Calculated properties

- tetragonal VHfS4 in No. 82, ↑↓↑↓ spin stacking of (101) planes: PBEsol volume per atom 24.2 Å³ per atom
- AlSr2NbO6 in I4/mmm, P4/mmm order with 100% unlike pairs: r²SCAN volume per atom 11.8 Å³ per atom
- cubic Ru2CoSi in No. 216: optPBE-vdW volume per atom 13.1 Å³ per atom
- Cs5AuO2Te in P4/mmm, -0.75% uniaxial strain along [001]: SevenNet-l3i5 (machine-learned potential) volume per atom 40.4 Å³ per atom
- monoclinic Nb10Mo in No. 12, at a pressure of 2 GPa: GFN1-xTB (tight binding) volume per atom 18.4 Å³ per atom
- CH7Ga3O in P-1: rVV10 volume per atom 14.5 Å³ per atom
- cubic xenon (Xe) in No. 229: LDA volume per atom 50.4 Å³ per atom
- cubic Ag7Ge in No. 225, biaxially strained by +0.5% in the (001) plane: PBEsol volume per atom 16.7 Å³ per atom
- rhombohedral Rb2KAg3Sb2 in No. 166, biaxially strained by -2% in the (10-10) plane: PET-OMat-S (machine-learned potential) volume per atom 34.4 Å³ per atom
- tetragonal CdGa2PbAs4 in No. 121: r2SCAN-L volume per atom 26.5 Å³ per atom
- hexagonal copper(I) chromite (CuCrO2) in No. 194, biaxially strained by +0.75% in the (0001) plane: rigid-ion Morse (force field) volume per atom 11.4 Å³ per atom [lab value: unstrained CuCrO2 (P63/mmc): volume = 10.92 Å³/atom (diffraction)]
- Gd6GeTe3Se2 in C2/m: HSE06 (remark: not the ground state) volume per atom 27.7 Å³ per atom
- orthorhombic Ba2IrCuAl4 in No. 38, biaxially strained by -2.4% in the (100) plane: r²SCAN volume per atom 23.1 Å³ per atom
- rhombohedral Sb3AsS3 in No. 166, biaxially strained by -1.5% in the (0001) plane: r2SCAN+D3(BJ) volume per atom 24.8 Å³ per atom
- La4IrRh3Au2 in Cm, +0.75% uniaxial strain along [100]: PBEsol volume per atom 22.4 Å³ per atom
- tetragonal Ti5Mo4Cu in No. 123: PBEsol volume per atom 15.1 Å³ per atom
- Na3Ba3As2Bi in P-62m, at 4.5 GPa: PBEsol volume per atom 28.0 Å³ per atom
- monoclinic TaNb3As2N2 in No. 8: r²SCAN volume per atom 14.1 Å³ per atom
- La3BiSe2 in P-3m1, at 1 GPa: PET-OMat-S (machine-learned potential) volume per atom 30.6 Å³ per atom
- tetragonal Ca2Zr2N5 in No. 123: LDA volume per atom 14.5 Å³ per atom
- monoclinic C4H9AsO4S in No. 7: r2SCAN+D4 volume per atom 11.1 Å³ per atom
- monoclinic CdGeI4 in No. 12: LDA volume per atom 33.6 Å³ per atom
- orthorhombic La3CeCu2O8 in No. 38, at a pressure of 6 GPa: BEEF-vdW volume per atom 13.8 Å³ per atom
- C8H14O4 in P1: PET-OMAD-S+D3(BJ) (machine-learned potential) volume per atom 7.8 Å³ per atom [lab value: volume = 8.53 Å³/atom (296 K, diffraction)]